Simulation summary

We ran r2SCAN meta-GGA on BaPd₂Sb₂(100) surface (space group P4/nmm) and found that its WF is 3.83 eV.
We ran r2SCAN meta-GGA on NaAu₂Tl (space group P6₃/mmc) and found that its ΔHf is -0.20 eV per atom.
We ran r2SCAN, from the optical spectrum on Sr₃Pd (space group Pnma) and found that its conduction-electron plasma energy is 1.96 eV.
We ran r2SCAN meta-GGA on magnesium cobaltite (space group Pnma) and found that its modulus of rigidity is 122 GPa and its Young's modulus E is 312 GPa.
When RaTiS₃ (space group P6₃/mmc) is calculated with r2SCAN+rVV10, the bulk elastic modulus is 51 GPa.
When Cu₅O₂(PO₄)₂ (space group P1̄) is calculated with r2SCAN+U, the magnetic moment is 0.00 Bohr magnetons per atom.
We ran r2SCAN+rVV10 on Y₅GeTe₄(001) surface (space group I4/m) and found that its WF is 3.06 eV.
We ran first-order quasi-harmonic phonons in HSE06 (with r2SCAN's k-mesh correction) on rutile hafnium oxide (space group P4₂/mnm) and found that its HSE06 volume at 300 K including vibrational effects is 12.65 Å^3/atom and its proportion of the positive thermal expansion contribution cancelled by negative-Grüneisen phonons at 300 K in HSE06 is 25 %. As measured, HfO2 (P21/c) has a volume of 11.53 Å³/atom (diffraction).
We ran r2SCAN meta-GGA on Hf3AlN (space group Cmcm) and found that its modulus of rigidity is 108 GPa and its Young's modulus E is 264 GPa. In the lab, Hf3AlN (phase not stated) shows a shear modulus of 100 GPa (ceramic) and a Young's modulus of 246 GPa (ceramic).
We ran the Boltzmann equation for a metal (on r2SCAN's electron-phonon coupling, with PBEsol's spin-orbit correction) on CaHfSb (space group P4/nmm) (spin-orbit: if heavy) and found that its intrinsic (phonon-limited) resistivity ρe-ph at T = 300 K (r²SCAN plus SOC correction, if any) is 26.30 μΩ-cm, its minimum eigenvalue of the electron-phonon resistivity tensor ρe-ph at 300 K is 18.23 μΩ-cm, its maximum-to-minimum directional resistivity ratio is 12.52, its electronic mean free path ℓ at T = 300 K from r²SCAN, with any spin–orbit coupling correction included is 17.3 nm, its τ_Drude (300 K, r2SCAN, SOC-corrected where applicable) is 23.7 fs and its r2SCAN resistivity of a square wire of width 8 nm at 300 K, including any spin-orbit correction is 39.3 μΩ-cm.
We ran r2SCAN meta-GGA on Ga3AlN4 (space group Cm) and found that its modulus of rigidity is 118 GPa and its Young's modulus E is 296 GPa.
We ran r2SCAN+rVV10 on ordered AgGa₀.₅Al₀.₅Te₂ (space group I4̄2m) and found that its bulk elastic modulus is 50 GPa.
When NiGeO₃ (space group C2/c) (temperature: 300) is calculated with HSE06 hybrid DFT, the relative contribution of four-phonon processes to the scattering of heat-carrying modes at 300 K, from the Boltzmann transport equation with HSE06 is 4.0 % and the Λ50 at 300 K (phonon BTE, HSE06) is 74.2 nm.
When monoclinic bismuth oxide is calculated with r2SCAN+rVV10, the mass per unit volume is 9.52 g/cm^3, the energy above the lowest-energy combination of other phases is -50 meV atom⁻¹ and the cohesion energy is 4.07 eV per atom. In the lab, it shows a density of 9.371 g/cm³ (α (bismite), X-ray) and a cohesive energy of 3.61 eV per atom (heats of formation).
When MgZr₂N₃ (space group P3̄m1) is calculated with r2SCAN meta-GGA, the mass per unit volume is 5.91 g/cm^3, the energy above the lowest-energy combination of other phases is 38 meV atom⁻¹, the cohesion energy is 6.28 eV per atom and the DOS at EF is 0.18 per eV per atom.
We ran r2SCAN+rVV10 on Ge₂Te₃(112̄6) surface (space group R3̄m) and found that its WF is 4.92 eV.
When calcite-type titanium borate (space group R3̄c) is calculated with r2SCAN meta-GGA, the average volume per atom is 9.4 Å^3/atom. As measured, it has a volume of 9.42 Å³/atom (diffraction).
We ran r2SCAN+rVV10 on Ba₂MgBi₂F₂ (space group P4/nmm) and found that its average volume per atom is 28.0 Å^3/atom.
When Rb8In27Sb19 (space group R3m) is calculated with r2SCAN with spin-orbit coupling, the spin splitting at the top of the valence band with the r2SCAN meta-GGA is 0.000 meV, the linear-in-k spin-splitting parameter of the valence band edge from r²SCAN is 0.03 eV Å, the Rashba-like share of the spin pattern at the top of the valence band (r2SCAN meta-GGA) is 0.00 %, the conduction-band-edge spin splitting calculated with r²SCAN is 0.000 meV and the linear-in-k spin-splitting parameter of the conduction band edge from r²SCAN is 0.01 eV Å.
We ran HSEsol on Ga2GeSe (space group I-42d) and found that its average volume per atom is 23.2 Å^3/atom.
We ran r2SCAN+rVV10 on ScIn5O8 (space group R-3m) and found that its modulus of rigidity is 55 GPa and its Young's modulus E is 146 GPa.
When LiBe₃Al₂ (space group P6₃/mmc) is calculated with DFT (PBEsol), the mass per unit volume is 2.13 g/cm^3, the energy above the lowest-energy combination of other phases is 145 meV atom⁻¹ and the DOS at EF is 0.19 per eV per atom.
When KPo4Te3 (space group R-3m) is calculated with r2SCAN+rVV10 (remark: the magnetic order is undecided), the largest local moment is 0.25 μB, the net magnetization is 0.04 T, the unsigned degree of spin polarisation at EF is 88 % and the ferromagnetic stabilization energy relative to the lowest competing magnetic order is 1 meV per magnetic atom.
When Nb₂VO₄ (space group Pnnm) is calculated with HSE06, on the structure from r2SCAN+U, of the electrons alone, at long wavelengths, the n_HSE06 is 3.008 and the birefringence at the HSE06 level is 1.253.